Simulation summary

| Compound | Space group | Case | Theory | Remark | Result | experiment |
|---|---|---|---|---|---|---|
| MnAg8Cu2 | C2/m, #12 | - | HSE06 | - | average DOS within approximately ±0.4 eV of the Fermi level 0.246 states/eV per atom; spin polarization near EF -5.97 %; largest local spin magnetic moment μ_spin 4.602 Bohr magnetons | - |
| CoNi3Au3In3 | P3m1 | - | PBEsol | - | average DOS within approximately ±0.2 eV of the Fermi level 0.701 states/eV per atom; spin polarization near EF -4.57 %; largest local spin magnetic moment μ_spin 0.162 Bohr magnetons | - |
| SrAg3Al2 | P6/mmm, #191 | +3% strain applied along the [0001] axis | r2SCAN | - | volume per atom 20.9 A^3/atom | - |
| Cd4AsSe2I | C2, #5 | - | HSE06 | - | D_calc 5.358 g/cc; average nearest-neighbor distance ⟨dNN⟩ 2.661 Å | - |
| TaMo3S7Se | Cm | - | r2SCAN+D3(BJ) | - | ΔHf -1.08 eV per atom | - |
| Ga3AlP2SbAs | P1 | at 2 GPa | HSE06 | - | calculated direct gap Eg,dir 1.099 eV | - |
| FePtPdCo | I-4m2 | - | SOGGA | - | average DOS within approximately ±0.2 eV of the Fermi level 0.718 states/eV per atom; Fermi velocity averaged over the Fermi surface 3.529 10⁵ m/s; spin polarization near EF -50.34 %; largest local spin magnetic moment μ_spin 2.964 Bohr magnetons | - |
| K2SrO2 | P-3m1, #164 | - | HSE06 | - | calculated VBM–CBM gap 0.94 eV | - |
| CSe | Pnma, #62 | - | PBEsol+D3(BJ) | - | reciprocal of the direction-averaged inverse hole effective mass 4.879 mₑ | - |
| TaIr3 | I4/mmm | - | HSE06 | - | ΔHf -0.77 eV per atom | - |
| Si2H2Cl4 | P2_1/c, #14 | - | HSE06 | doubtful: it includes the strain energy of another functional's geometry | ΔHf -0.81 eV per atom | - |
| Ti2Cr2CN3 | Cmm2, #35 | +1.5% strain applied along the [001] axis | MACE-MPA-0 (machine-learned potential) | - | strain energy 1.686 meV atom⁻¹; uniaxial normal stress (compression negative) 3.816 GPa | - |
| MnNi3 | I4/mmm, #139 | - | MEAM (force field) | - | volume per atom 11.3 A^3/atom | MnNi3 (Pm-3m): volume = 11.60 Å³/atom (diffraction) |
| La4SiSbS2 | Imma, #74 | - | SevenNet-0 (machine-learned potential) | - | volume per atom 28.9 A^3/atom | - |
| Ba3ZnP2O | P4/mmm | at 1.5 GPa | HSE06 | - | volumetric strain -3.799 % | - |
| W2Mo2S5Te3 | P3m1 | - | BEEF-vdW | - | ΔHf -0.54 eV per atom | - |
| W4Se5Te3 | P3m1, #156 | +1% equibiaxial strain in (0001) | rSCAN | - | calculated VBM–CBM gap 0.00 eV | - |
| AlGaSe2 | Cm, #8 | - | vdW-DF2 | - | reciprocal of the direction-averaged inverse hole effective mass 0.399 mₑ | - |
| HfIr6Ge6 | P6/mmm, #191 | - | PET-OMat-S (machine-learned potential) | - | lowest zone-center optical phonon frequency (negative if imaginary) -119.8 1/cm | - |
| MoPdS4 | P2_1/c, #14 | - | PBEsol | - | average DOS within approximately ±0.4 eV of the Fermi level 0.546 states/eV per atom; VRH shear modulus G 66.36 GPa; VRH-averaged elastic modulus E 171.1 GPa; ν (Hill average) 0.289; polycrystalline longitudinal sound velocity 6.281 km/s; polycrystalline transverse sound velocity 3.419 km/s | - |
| NbPt3S8 | P-3m1 | +3.6% biaxial strain in the (0001) plane, other dimensions held | v2-sregTM | - | average DOS within approximately ±0.4 eV of the Fermi level 0.228 states/eV per atom | - |
| Sr4Rh3P | Pmm2, #25 | - | r2SCAN+rVV10 | - | ΔHf -0.52 eV per atom | - |
| Au3Cu3Sn2 | Pmmm, #47 | - | PBEsol | - | average DOS within approximately ±0.2 eV of the Fermi level 0.346 states/eV per atom | - |
| Mg3HgTeSe3 | Imm2, #44 | - | PBEsol+D3(BJ) | - | reciprocal of the direction-averaged inverse hole effective mass 0.328 mₑ | - |
| USn3 | Pm-3m, #221 | - | r2SCAN | not the ground state; doubtful | magnetic moment per atom 0.62 Bohr magnetons per atom | - |
| AuAgCu2In2 | P3m1, #156 | - | OFR2 | doubtful: it includes the strain energy of another functional's geometry | ΔHf 0.01 eV per atom | - |
| Y3CoZn2 | P4/mmm, #123 | at 3 gigapascals | WC | - | magnetic moment per atom 0.07 Bohr magnetons per atom | - |
| Hf5S6Te4 | P3m1 | +2.25% biaxial strain in the (0001) plane, other dimensions held | HSE06+D3(BJ) | - | calculated direct gap Eg,dir 0.825 eV | - |
| CsO2Cl | Cmcm, #63 | -3% equibiaxial strain in (100) | mTASK | - | reciprocal of the direction-averaged inverse hole effective mass 2.873 mₑ | - |
| AgAsSeS | R3m, #160 | - | PET-OMAD-S (machine-learned potential) | - | ΔHf -0.09 eV per atom | - |
| CaYFe2O5 | P4/mmm | - | PET-OMat-S (machine-learned potential) | without LO-TO splitting | maximum zone-center phonon frequency (no LO-TO splitting) 585 1/cm | - |
| Mn3Se4 | P63/m | spins alternating (0001) planes | MS0 | - | magnetic moment per atom 0.00 Bohr magnetons per atom | - |